Simulation summary

## MgZnO2 in R-3m, N substituting for O, 1 in 14
PBE results
remark: doubtful: it includes the strain energy of another functional's geometry
energy of substitution: 5.14 eV

## W$_{2}$MoSi$_{6}$ in C222, (001) surface, 13.2 Å film
PBE results
remark: doubtful: it includes the strain energy of another functional's geometry
surface energy σ: 1.99 J/m²

## 1T-HfSe$_{2}$ in P$\bar{3}$m1, Nb-for-Hf substitution (NbHf), 1 in 9
PBE+D3(BJ) results
energy of substitution: 1.95 eV

## HPbOCl in C2/m, sheet, 2 layers
PBE0@PBE results
calculated E$_{g}$: 4.56 eV

## Cd$_{5}$ZnP$_{2}$Bi$_{2}$ in Cmmm
PBE results
D(E) averaged from about 0.4 eV below to about 0.4 eV above E$_{F}$: 0.164 states/eV per atom

## MgTiCo6C2 in No. 123, neutral titanium-on-magnesium antisite, 40-atom cell
PBEsol results
mean outward displacement of first-shell atoms from the defect site: -0.098 Å
maximum atomic displacement in the host lattice: 0.223 Å

## orthorhombic TiNiSi in Pnma
PBEsol results
volume per atom: 12.8 A^3/atom
experiment: volume 13.19 Å³/atom (diffraction)

## Hg$_{4}$SeS$_{3}$ in P$\bar{4}$3m
revPBE results
volume per atom: 28.9 A^3/atom

## alpha-Ga2O3 in R-3c, (0001) surface, 4.5 Å film
PBEsol results
surface energy σ: 1.19 J/m²

## LaB$_{6}$ in Pm$\bar{3}$m, neutral vacant La site (VLa), 28-atom cell, B-rich
PBEsol results
formation energy: 0.76 eV

## Si$_{5}$C$_{4}$Ge in Cm, neutral vacant C site (VC) (site 1 of 4), 30-atom cell
BLYP results
D(E) averaged from about 0.4 eV below to about 0.4 eV above E$_{F}$: 0.121 states/eV per atom

## CuPt-ordered Ga$_{2}$PAs
PBE results
calculated largest gap near E$_{F}$: 0.721 eV
calculated energy gap between occupied and unoccupied states: 0.721 eV
experiment: Ga2PAs (alloy, F-43m): band gap 2.0 eV (300 K)

## ScAlB$_{2}$N$_{4}$ in P3m1
PBEsol results
ΔE$_{f}$: -0.92 eV/atom

## CoNi$_{3}$Si$_{8}$ in Pmmm, neutral vacant Ni site (VNi) (site 2 of 2), 24-atom cell
PBEsol results
D(E) averaged from about 0.4 eV below to about 0.4 eV above E$_{F}$: 0.253 states/eV per atom

## chalcopyrite CdGeAs$_{2}$ in I$\bar{4}$2d
PBE results
ΔE$_{f}$: -0.09 eV/atom
experiment: formation enthalpy -64.8 kJ/mol, or -0.168 eV/atom

## HfTiGeSi3 in C2, (100) surface, 8.6 Å film
PET-OMat-S (machine-learned potential) results
surface energy σ: 1.47 J/m²

## In, (001)-oriented film, about 11 Å thick, with Al for the outermost In
PBE results
vacuum work function: 4.24 eV

## TiNbC$_{2}$ in R$\bar{3}$m, (10$\bar{1}$0) surface, 4.5 Å film
PET-MAD-S 1.6 (machine-learned potential) results
surface energy σ: 4.12 J/m²

## chalcopyrite CuInS$_{2}$ in I$\bar{4}$2d, (110) surface, 5.9 Å film
WC results
EA: 4.27 eV
experiment: CuInS2 (chalcopyrite, I-42d): electron affinity 4.04 eV

## Ru$_{3}$RhCo$_{2}$Al$_{6}$ in Cmmm
PBEsol results
D(E) averaged from about 0.4 eV below to about 0.4 eV above E$_{F}$: 0.634 states/eV per atom

## HfZr$_{2}$N$_{3}$ in I4/mmm, (110) surface, 6.9 Å film
PBE results
D(E) averaged from about 0.2 eV below to about 0.2 eV above E$_{F}$: 0.353 states/eV per atom

## TaNb$_{2}$N$_{3}$ in P$\bar{6}$2m
SCAN results
D(E) averaged from about 0.4 eV below to about 0.4 eV above E$_{F}$: 0.083 states/eV per atom

## TiRu$_{2}$IrO$_{8}$ in Cmm2, neutral vacant Ru site (VRu) (site 1 of 2), 24-atom cell
LDA results
mean outward displacement of first-shell atoms from the defect site: 0.138 Å
maximum atomic displacement in the host lattice: 0.201 Å

## WMoSe3Te in P3m1, P substituting for Se (site 2 of 6), 1 in 18
PBE+D3(BJ) results
cell parameter a: 3.331 Å
unit-cell parameter c: 25.58 Å
average bond length at the dopant site (3 nearest neighbors): 2.416 Å
ΔV/V (per-atom volumes): -1.180 %